DFT (PBEsol) run on NaCl-type barium monoselenide, +0.75% biaxial strain in the (001) plane (remark: without LO-TO splitting) finished: top zone-centre optical mode = 111 cm^-1 [experiment: unstrained BaSe (Fm-3m): highest zone-centre phonon = 100 cm⁻¹ (infrared reflection TO mode)]
DFT (PBE) run on Co5Ru3 (P-6m2) finished: formation energy = 0.12 eV per atom
PET-OMAD-S (machine-learned potential) run on Hf2N2Zr (R-3m) finished: formation energy = -1.64 eV per atom
PBE+SOC run on As2GaIn2Sb (P3m1) (remark: doubtful: the gap is so narrow that the bands may be crossed or inverted) finished: calculated lowest direct band-gap energy E_dir = 0.045 eV
Buckingham (force field) run on rutile (titania) finished: K_0 = 237 GPa [experiment: bulk modulus = 224 GPa (rutile)]
PBE+U run on GeMnO4Zn (Pnma) finished: largest atomic spin magnetic moment = 4.640 Bohr magnetons
DFT (PBEsol) run on HfS6Ti, ultrathin sheet, -1% biaxial strain in its plane (remark: doubtful) finished: conduction band minimum below the vacuum level = 5.28 eV
DFT-LDA run on S7SeTa3W (P3m1) (remark: doubtful: it includes the strain energy of another functional's geometry) finished: formation energy = -1.12 eV per atom
DFT (PBEsol) run on NiIr (Pm-3m), at 1.5 GPa finished: cell length a = 2.897 Å, density = 17.14 g/cm3, average nearest-neighbor distance = 2.509 Å, average Ir-site bond length (8 nearest neighbors) = 2.509 Å
DFT (PBEsol) run on CoNi2Si6 (I4/mmm) (remark: doubtful: it includes the strain energy of another functional's geometry) finished: formation energy = -0.52 eV per atom
DFT-LDA run on FH2In (P4/mmm), -1.5% biaxial strain in the (001) plane finished: calculated E_gap = 0.00 eV
MACE-MPA-0 (machine-learned potential) run on SiGe5P8 (Pm) finished: volume = 22.6 A^3/atom
PBE+U run on Ge2NiO6Rb2 (C2221) finished: largest atomic spin magnetic moment = 1.780 Bohr magnetons
MS2 run on MgMn4O8 (R-3m) (remark: doubtful: it includes the strain energy of another functional's geometry) finished: formation energy = -2.12 eV per atom
HSE06 hybrid DFT run on Bi2SSb2Se3Te2 (Cm) (remark: doubtful: it includes the strain energy of another functional's geometry) finished: energy relative to the Pm ordering = -2.247 meV atom⁻¹
DFT (PBE) run on Mo2Ti (Fmmm), -2% uniaxial strain along [010] finished: volume = 15.8 A^3/atom
r2SCAN meta-GGA run on wurtzite GeSi (P63mc) finished: VRH shear modulus G = 63.33 GPa, aggregate Young's modulus Y (VRH) = 152.6 GPa, energy difference ΔE with respect to the Pm phase = 5.36 meV atom⁻¹, VRH Poisson's ratio = 0.205, Vickers hardness H_V from an empirical formula = 9.563 GPa
HSE06 hybrid DFT run on Sc2InN3 (P-3m1), +1.2% shear strain between [0001] and [1-100] finished: calculated lowest direct band-gap energy E_dir = 2.207 eV
DFT (PBEsol) run on Co (cobalt metal) (Fm-3m) finished: Debye temperature derived from elastic moduli = 534.1 K [experiment: Debye temperature = 410 K (cubic)]
PBE+U run on CrK2O6Pd3 (R-3m) finished: formation energy = -1.50 eV per atom
DFT (PBE) run on GaInSe2, ultrathin sheet (remark: doubtful) finished: conduction band minimum below the vacuum level = 4.56 eV
PBEsol+D3(BJ) run on CdZnAsCl (R3m) finished: volume = 25.5 A^3/atom
DFT (PBEsol) run on PdPt2 (P-3m1) finished: average band velocity magnitude at E_F = 3.558 10⁵ m/s
DFT (PBE) run on O7ScSi2Y (C2) finished: formation energy = -3.19 eV per atom
HSEsol run on InP (indium(III) phosphide) (Pa-3), on the lattice of InAs finished: calculated E_gap = 0.00 eV [experiment: InP (phase not stated): band gap = 1.35 eV (p-type layer)]
DFT (PBEsol) run on LaO6Sr2Ta (Pmm2) finished: volume = 17.1 A^3/atom
PET-OMat-S (machine-learned potential) run on Cd3HgS2Te2 (P3m1) finished: C44 = 10.24 GPa
GFN1-xTB (tight binding) run on AsIn7P6 (Imm2) finished: volume = 26.8 A^3/atom
HSE06 hybrid DFT run on CaMgAsBr (Pmm2), on the lattice of CaMgAsI finished: calculated E_gap = 1.55 eV
r2SCAN meta-GGA run on tetragonal barium titanium oxide (P4mm), -1.2% biaxial strain in the (110) plane finished: electron effective mass m* = 0.66 m0 [experiment: unstrained BaTiO3 (P4mm): electron mass = 6.5 m_e]
DFT (PBE) run on YScGaN3 (Imm2) (remark: doubtful: it includes the strain energy of another functional's geometry) finished: formation energy = -1.30 eV per atom
SevenNet-l3i5 (machine-learned potential) run on Al4Co15 (P4/mmm) (remark: without LO-TO splitting) finished: top zone-centre optical mode = 325 cm^-1